Computed values

| Formula | Symmetry | Functional | Remark | Result | experiment |
|---|---|---|---|---|---|
| TiCu3LiS4 | P-43m, cubic | BEEF-vdW | - | lattice constant a 5.543 Å | a = 5.506 Å (single crystal, 293 K, single-crystal X-ray diffraction) |
| InCsCl3 | I4/m, tetragonal | optB86b-vdW | - | lattice constant a 16.912 Å; lattice constant c 11.015 Å | - |
| FeNaO2 | Pna21, orthorhombic | vdW-DF3-opt2 | in its own antiferromagnetic order | net moment 0.0 μB per atom | FeNaO2 (R-3m): saturation moment per atom = 1.25 μB (in a saturating field, pulsed-field magnetization to 25 T) |
| stage-1 RbC8 | - | r2SCAN+rVV10 | - | lattice constant a 4.946 Å; lattice constant b 8.568 Å; lattice constant c 22.360 Å | a = 4.95, c = 22.78 Å (on the paper's own axes) |
| chalcopyrite CdSiP2 | - | BLYP | - | lattice constant a 5.817 Å; lattice constant c 10.770 Å | a = 5.68, c = 10.44 Å |
| paraelectric RbH2PO4 | I-42d, tetragonal | PBE+D3 | - | energy of formation -1.9 eV per atom | formation enthalpy = -2.0336 eV/atom (298 K) |
| tetragonal Pb2CsBr5 | - | B3LYP | - | lattice constant a 8.811 Å; lattice constant c 16.473 Å | a = 8.48, c = 15.25 Å (body-centered tetragonal, 300 K) |
| AlI3 | P21/c, monoclinic | DFT (PBE) | - | lattice constant a 10.356 Å; lattice constant b 6.943 Å; lattice constant c 12.889 Å; cell angle β 108.50 degrees | - |
| CsCl-type CsBr | Pm-3m, cubic | revPBE | - | electronic permittivity 2.71 | electronic permittivity = 2.78 (square of refractive index) |
| V2GeC MAX phase | - | r2SCAN+D4 | without LO-TO splitting | top optical phonon 671 cm⁻¹ | - |
| ZnBaF4 | Cmc21, orthorhombic | BLYP | - | electronic permittivity 2.43 | - |
| α-AlTi3C2 | - | RPBE | - | longitudinal speed of sound 8.72 km/s; transverse speed of sound 5.45 km/s; Debye temperature 759 K | longitudinal speed of sound = 8880 m/s, or 8.88 km/s (312 MAX phase), transverse speed of sound = 5440 m/s (312 MAX phase), Debye temperature = 765 K (312 MAX phase, calorimetric) |
| Bi2MnTe4 | R-3m | DFT (PBE) | - | volume 33 Å³ per atom | volume = 31.69 Å³/atom (diffraction) |
| hexagonal InYO3 | P63cm, hexagonal | r2SCAN0 | - | energy of formation -2.9 eV per atom | - |
| Cr | Im-3m | rVV10 | - | elastic constant C33 457 GPa; elastic constant C44 103 GPa; elastic constant C66 103 GPa | C44 = 100 GPa (bcc, single crystal, 300 K, adiabatic) |
| orthorhombic KClO4 | - | r2SCAN meta-GGA | - | static permittivity 6 | static permittivity = 5.9 (295 K, dielectric measurement at 2 MHz) |
| Pb2KCl5 | P21/c, monoclinic | rev-vdW-DF2 | it relaxed far from the starting structure; without LO-TO splitting | top optical phonon 214 cm⁻¹ | - |
| Bi2MoO6 | P21/c | HSE06 hybrid DFT | - | theoretical band gap 4.1 eV | Bi2MoO6 (orthorhombic gamma phase (Aurivillius), Pca21): band gap = 2.73 eV (powder, UV-Vis diffuse reflectance) |
| scheelite-type MoBaO4 | I41/a, tetragonal | r2SCANh | - | volume 17 Å³ per atom | volume = 16.67 Å³/atom (298 K, diffraction) |
| FeGeO6H6 | P1, triclinic | r2SCAN0 | - | spin moment of Fe 3.55 μB | - |
| rock-salt CsF | - | r2SCAN meta-GGA | - | isotropic shear modulus 10.7 GPa; isotropic Young's modulus 28.2 GPa; isotropic Poisson's ratio 0.319; elastic constant C11 51.1 GPa; elastic constant C12 13.4 GPa; elastic constant C13 13.4 GPa | shear modulus = 9.61 GPa (NaCl structure, polycrystal, 298 K, Voigt-Reuss-Hill average of single-crystal constants, from single-crystal elastic constants), Young's modulus = 25.41 GPa (NaCl structure, polycrystal, 298 K, Voigt-Reuss-Hill average of single-crystal constants, from single-crystal elastic constants), Poisson's ratio = 0.318 (Voigt-Reuss-Hill average of Haussühl's measured elastic constants), C11 = 50.8 GPa (300 K), C12 = 13.8 GPa (NaCl structure) |
| nantokite (CuCl) | - | HSE06 hybrid DFT | - | highest phonon at Γ with LO-TO splitting 196 cm⁻¹; LO phonon at Γ 196 cm⁻¹ | zone-centre LO phonon = 220 cm⁻¹ |
| hcp Ho | - | DFT (PBEsol) | 4f moments left out | net moment 0.0 μB per atom | saturation moment per atom = 10.3 μB |
| nichromite (Cr2NiO4) | - | RPBE | - | energy of formation -1.5 eV per atom | formation enthalpy = -1375.7 kJ/mol, or -2.0369 eV/atom (cubic, 298 K) |